DFT results

When Co0.75Mn0.25B (alloy, Pnma) is measured, the saturation moment per atom is 0.2646 μB (VSM). We ran r2SCAN on Co₃MnB₄ [#6] and found that its largest atomic moment is 2.19 μB, its magnetisation is 0.42 T, its size of the spin polarisation at Fermi level is 64 % and its lead of parallel spins over the best other order is 12 meV per magnetic atom.